Simulation summary

compound	space group	system	functional	volume per atom [Å³ per atom]	experimental value
SrInBi	P4/nmm	-	r²SCAN+rVV10	36.0	-
potassium aluminum tetrafluoride	P2_1/m	-	r²SCAN+rVV10	13.3	volume = 13.58 Å³/atom (diffraction)
Sn3SbTe2	Pnma	-	r²SCAN+rVV10	30.3	-
ScSeS	P-1	-	r²SCAN+rVV10	21.1	-
VSi	Pnma	-	r2SCAN meta-GGA	13.2	-
CaCu5-type lanthanum pentanickel	-	-	r²SCAN+rVV10	13.8	volume = 14.42 Å³/atom (diffraction)
rock-salt germanium monoselenide	-	-	r²SCANh	22.2	GeSe (Pnma): volume = 22.57 Å³/atom (diffraction)
CeScO3	Pnma	-	r2SCAN meta-GGA	13.1	-
hexagonal manganese antimonide	-	-	r2SCAN meta-GGA	21.7	volume = 21.26 Å³/atom (diffraction)
Tl4CdI6	P4/mnc	-	r²SCAN+rVV10	36.8	volume = 37.16 Å³/atom (293 K, diffraction)
NbBe	Cmcm	-	r2SCAN meta-GGA	13.3	-
MgV2O5	Cmcm	-	r²SCANh	12.5	-
YTa3C4	R-3m	-	r2SCAN meta-GGA	12.1	-
BiIn26N27	F-43m	-	r²SCANh	15.6	-
HfNb3C4	Cmmm	-	r2SCAN meta-GGA	11.5	-
Li24RuNb7O32	R3m	-	r2SCAN meta-GGA	9.2	-
Rb2BaOsO6	C2/m	-	r2SCAN meta-GGA	17.6	-
VCo2B4	Immm	-	r2SCAN meta-GGA	7.7	-
ZrCo3Ga2	P-3m1	-	r2SCAN meta-GGA	13.2	-
ZrFe6Sn6	P6/mmm	-	r2SCAN meta-GGA	17.1	-
chalcopyrite-type CuPN2	-	-	B3LYP	9.9	-
cubic yttrium(III) oxide	-	no spin	r2SCAN meta-GGA	14.9	Y2O3 (Ia-3): volume = 14.90 Å³/atom (295 K, diffraction)
MnSeO3	P21/c	-	r²SCAN+U	14.5	volume = 14.76 Å³/atom (293 K, diffraction)
TlAg7B24O40	P1	-	r²SCANh	9.4	-
dititanium nitride	Fd-3m	-	r2SCAN meta-GGA	12.3	Ti2N (I41/amd): volume = 12.58 Å³/atom (diffraction)
Ni2HfSi	Pnma	-	r2SCAN meta-GGA	13.4	-
Ti2W	P-3m1	no spin	r2SCAN meta-GGA	16.3	-
Y17MnZr6O36	P1	-	r2SCAN meta-GGA	14.3	-
GeSb3Se6	R3	-	r2SCAN meta-GGA	31.8	-
Zn2Si2As3P	C2	-	r²SCAN+rVV10	20.6	-
Zr48CoSi15	P1	-	DFT-LDA	19.4	-
strontium digermanide	P-3m1	-	rev-vdW-DF2	25.4	volume = 25.11 Å³/atom (diffraction)